DFT results

Formula	Space group	Functional	Result	experiment
Mg-Ta-Ir compound MgTa2Ir2	P4/mbm	r2SCAN	plasma frequency 3.37 eV; rms Fermi velocity 3.57 ×10⁵ m/s; resistivity times mean free path 17.4 ×10⁻¹⁶ Ω m²; lowest plasma frequency 3.24 eV; highest plasma frequency 3.64 eV; resistivity times mean free path along best axis 13.4 ×10⁻¹⁶ Ω m²	-
rubidium calcium uranium oxide (Rb4CaU3O12)	Im-3m	HSE06	calculated band gap 3.94 eV	-
Y-Pt-Ga compound Y2Pt3Ga9	C2/c	r2SCAN	states at Fermi level with spin-orbit coupling 0.44 per eV per atom	-
potassium plutonium chloride (K2Pu3Cl8)	C2/m	r2SCAN+rVV10	magnetic moment 1.38 μB per atom	-
Ni-Al-Sn compound Ni9Al2Sn	P4/mmm	r2SCAN	permittivity at 633 nm (ε1) -13; permittivity at 633 nm (ε2) 24	-
barium tantalum selenide (Ba3Ta2Se9)	P2_1/c	r2SCAN with spin–orbit coupling	r2SCAN gap with the coupling 1.49 eV	band gap = 1.6 eV (monoclinic Ba3TM2Se9 type, powder, 298 K, UV-vis diffuse reflectance)
FrCuPuS3	Cmcm	r2SCAN+rVV10	electron effective mass 7.50 electron masses	-
Ag-Zn-Ga compound Ag2ZnGa3	C2/m	r2SCAN	interband ε2 (0.5 eV) 161; interband ε2 (0.75 eV) 78; interband ε2 (1 eV) 46; interband ε2 (1.25 eV) 28; interband ε2 (1.5 eV) 24; interband ε2 (2 eV) 19	-
yttrium iron silicide (YFeSi2)	P2_1/m	r2SCAN	elastic constant (C46) -2.3 GPa	-
Nb-Mo-Ru compound Nb14MoRu	Cmmm	r2SCAN	formation energy -0.09 eV per atom	-
potassium vanadium phosphide (K6VP4)	P6_3mc	r2SCAN+rVV10	site moments (V) -0.23 μB	-
Ni6AsTe2	I4mm	r2SCAN	states at the Fermi level 0.60 per eV per atom	-
acetamide (C2H5NO)	R3c	HSE06	calculated least direct gap 6.61 eV; calculated band gap with spin-orbit coupling 6.61 eV	-
Sn2O(C4O4)·H2O	C2/m	r2SCAN+rVV10	volume 12.2 Å³ per atom	volume = 12.73 Å³/atom (diffraction)
Y-Sc-Ni-Cu compound YScNiCu	F-43m	r2SCAN	unscreened plasma energy of free electrons 5.32 eV; lowest plasmon 12.67 eV; sunlight absorbed by an opaque piece 40 %; daylight through a 10 nm film 37 %; mean interband ε2 from 800 to 2500 nm 17	-
CsAuPSe2S	C2/m	r2SCAN+rVV10 shifted to the HSE06 gap	refractive index at 589 nm (nearly perpendicular to the bc plane) 2.37; refractive index at 589 nm (at 9° from c) 2.58; refractive index at 589 nm (along b) 2.64	-
Y-Mg-Rh-In compound YMgRhIn3	Pmma	r2SCAN	formation energy -0.59 eV per atom	-
Ir-Zn-Sn compound Ir2ZnSn2	P-3m1	r2SCAN	formation energy -0.23 eV per atom	-
LaPSe	Pnma	r2SCAN with spin–orbit coupling	valence spin splitting 0.00 meV; valence spin splitting coefficient α 0.00 eV Å; conduction spin splitting 0.00 meV; conduction spin splitting coefficient α 0.00 eV Å	-
Hf4BC2	Cmcm	r2SCAN	states at the Fermi level per eV per atom of its element (Hf 5d) 0.57; states at the Fermi level per eV per atom of its element (B 2p) 0.25; states at the Fermi level per eV per atom of its element (C 2p) 0.098	-
La8NSe4S3	R-3m	r2SCAN+rVV10	shear modulus 43.9 GPa; Young's modulus 112 GPa; Poisson ratio 0.27; density 6.18 g/cm³; hydrostatic bulk modulus 82.4 GPa; universal anisotropy index 1.7	-
Ag4Te2Se	C2/m	r2SCAN	nearest neighbours (Ag–Se) 2.71 Å; nearest neighbours (Ag–Te) 2.84 Å	-
barium bismuth tantalum sulfide (Ba2BiTaS6)	C2/m	r2SCAN+rVV10	quadrupole coupling size (Bi) 48.3 MHz; highest NQR line (Bi) 8.01 MHz; field gradient Vzz (Ta) 2.77 ×10²¹ V/m²; field gradient's asymmetry (Ta) 0.26; quadrupole coupling size (Ta) 213 MHz; highest NQR line (Ta) 45.2 MHz	-
cesium iodide (CsI4)	P2_1/c	r2SCAN+rVV10	hole mass (along b) 2.2 m_e; hole mass (at 19° from c) 2.3 m_e; hole mass (at 19° from the normal to the bc plane) 6.6 m_e	-
iron iridium zinc germanide (FeIr4Zn2Ge)	P4/mmm	r2SCAN	unscreened plasma energy of free electrons 4.57 eV; least unscreened plasma energy over polarisations 4.09 eV; lowest plasmon 20.19 eV; sunlight absorbed by an opaque piece 46 %; daylight through a 10 nm film 20 %; width of hyperbolic range 0.00 eV	-
Ba2IBrF2	P4mm	r2SCAN shifted to the HSE06 gap with spin–orbit coupling	onset of direct absorption at 1 per μm 5.50 eV; calculated onset above band gap 0.37 eV; onset of direct absorption at 10 per μm 6.37 eV; direct absorption at 589 nm 0.00 per μm; efficiency of an ideal solar cell 0.5 μm thick by direct absorption 0.0 %	-
calcium iridium silicide (Ca2Ir3Si)	R-3m	r2SCAN	volume 17.2 Å³ per atom	-
strontium nickel rhodium arsenide (Sr2Ni3RhAs4)	P-4m2	r2SCAN	magnetic moment 0.00 μB per atom	-
Ti5RhZn4	P4/mmm	r2SCAN	bulk modulus 133 GPa	-
Mg12In3Sn	P4/mmm	r2SCAN	resistivity times mean free path along worst axis 12.4 ×10⁻¹⁶ Ω m²	-
Ba3CaTe2O9	P-3m1	r2SCAN	nearest neighbours (Te–O) 1.95 Å; nearest neighbours (Ca–O) 2.28 Å; nearest neighbours (Ba–O) 2.97 Å	-
Sr-Cu-Ag compound Sr2CuAg3	Fmmm	r2SCAN	field gradient Vzz (Cu) 3.83 ×10²¹ V/m²; field gradient's asymmetry (Cu) 0.01; quadrupole coupling size (Cu) 20.4 MHz; highest NQR line (Cu) 10.2 MHz	-